Simulation summary

Calculations on tetragonal LaPt2Ga2 (P4/nmm) with v2-sregTM yield an electronic DOS in a window of about ±0.4 eV centered on the Fermi energy of 0.664 states/eV per atom.
Calculations on orthorhombic AlGaSe3 (Pmm2) (2 + 2 superlattice) with HSE06 yield an atomic volume of 26 Å³ per atom.
With PET-MAD-S 1.6 (machine-learned potential), we obtain for monoclinic PtAuIn3 (P2/m) (1 + 1 superlattice) an enthalpy of formation of -0.4 eV atom⁻¹.
Calculations on Rb2ZrI3Br3 (R-3m) (2 + 2 superlattice) with HSE06 (remark: doubtful) yield an effective mass of electrons of 1.44 mₑ.
With PBEsol, we obtain for MnCo3Ga4 (P4/mmm) an enthalpy of formation of -0.3 eV atom⁻¹.
With PBEsol, we obtain for Pt2Rh2CuAl3 (Pmm2) (2 + 2 superlattice) an electronic DOS in a window of about ±0.4 eV centered on the Fermi energy of 0.297 states/eV per atom.
Calculations on A15 triniobium aluminide with HSE06 (remark: doubtful: it includes the strain energy of another functional's geometry) yield an enthalpy of formation of -0.3 eV atom⁻¹. Measurements on it find a formation enthalpy of -77 kJ/mol (powder, 298 K, Knudsen effusion vapour pressure).
Calculations on hexagonal niobium monosulfide (P-6m2) with LDA yield an electronic DOS in a window of about ±0.4 eV centered on the Fermi energy of 0.560 states/eV per atom.
Calculations on tetragonal USTe (P4/nmm) with PBEsol yield a theoretical density of 9.397 g/cm³, an average nearest-neighbor distance of 2.854 angstrom, a unit cell dimension a of 4.268 angstrom, a lattice parameter c of 7.715 angstrom and a mean interatomic distance between sulfur and its 4 nearest neighbouring atoms of 2.680 angstrom.
With r2SCAN, we obtain for rhombohedral CaHfSb2 (R-3m) an atomic volume of 28 Å³ per atom.
With HSE06, we obtain for tetragonal lead titanate an atomic volume of 13 Å³ per atom. When it is measured, the volume is 12.62 Å³/atom (298 K, diffraction).
With SevenNet-0 (machine-learned potential), we obtain for orthorhombic WPtRhCo (Pma2) (2 + 2 superlattice) a Hill shear modulus of 57.00 GPa, a Young's modulus (Voigt–Reuss–Hill average) of 159.3 GPa, a VRH Poisson's ratio of 0.398, a longitudinal wave velocity of the polycrystalline aggregate of 4.585 km/s, a polycrystalline transverse sound velocity of 1.890 km/s and an elastic Debye temperature θD of 263.8 K.
Calculations on Sr4AgAuO4F2 (C2/m) with HSE06 yield a mean interatomic distance between strontium and its 3 nearest neighbouring atoms of 2.368 angstrom.
Calculations on A15 Ti3Pd with r2SCAN yield a theoretical density of 6.470 g/cm³, an average nearest-neighbor distance of 2.596 angstrom, a unit cell dimension a of 5.044 angstrom and a mean interatomic distance between palladium and its 12 nearest neighbouring atoms of 2.820 angstrom. As measured, it has a = 5.055 Å (A15).
Calculations on orthorhombic magnesium titanate (Cmcm) with SevenNet-0 (machine-learned potential) yield a Hill shear modulus of 46.76 GPa, a Young's modulus (Voigt–Reuss–Hill average) of 127.6 GPa, a highest Gamma-point phonon wavenumber of the calculated cell of 665.9 cm⁻¹, a VRH Poisson's ratio of 0.364, a longitudinal wave velocity of the polycrystalline aggregate of 7.359 km/s and a polycrystalline transverse sound velocity of 3.402 km/s. Experiment gives MgTiO3 (ilmenite structure, R-3) a longitudinal speed of sound of 8.38 km/s (polycrystal) and a transverse speed of sound of 4.49 km/s (polycrystal).
Calculations on trigonal Mg2Y3Al (P-3m1) with HSE06 yield a computed energy gap of 0.0 eV.
With MACE-MPA-0+D3(BJ) (machine-learned potential), we obtain for trigonal ordered In0.5Ga0.5P (P3m1) (2 + 2 superlattice) a Hill shear modulus of 32.95 GPa, a Young's modulus (Voigt–Reuss–Hill average) of 86.05 GPa, a VRH Poisson's ratio of 0.306, a Vickers hardness (empirical model) of 4.975 GPa, a longitudinal wave velocity of the polycrystalline aggregate of 5.158 km/s and a polycrystalline transverse sound velocity of 2.728 km/s.
With PBEsol, we obtain for tetragonal vanadium disilicide (I4/mmm) a computed energy gap of 0.0 eV. In experiments on VSi2 (P6222), the band gap is 0 eV (a metal, no gap).
With LDA, we obtain for orthorhombic CdHgZn4Se2Te4 (C222) (2 + 2 superlattice) a computed energy gap of 0.0 eV.
Calculations on tetragonal BaPdRuGe2 (I-4m2) with PBEsol yield a reflectivity at 589 nm of 49.21 %, a RI at 589 nm of 2.930, an Im(ñ) at 589 nm of 2.762, a RI at 193 nm of 1.784 and an Im(ñ) at 193 nm of 1.675.
Calculations on Ba2Ca2SeSTe2 (Pm) (1 + 1 superlattice) with PET-OMAD-S (machine-learned potential) yield an atomic volume of 32 Å³ per atom.
Calculations on Ni2B (P63/mmc) with SevenNet-0 (machine-learned potential) yield an enthalpy of formation of -0.2 eV atom⁻¹. Experimentally, Ni2B (tetragonal, I4/mcm) has a formation enthalpy of -63.8 kJ/mol, or -0.22 eV/atom (298 K).
With PBEsol, we obtain for rhombohedral Cu3C (R-3c) an enthalpy of formation of 0.6 eV atom⁻¹.
Calculations on tetragonal Ta6RhSb (P-4m2) (2 + 2 superlattice) with MS-B86bl yield an electronic DOS in a window of about ±0.4 eV centered on the Fermi energy of 0.740 states/eV per atom.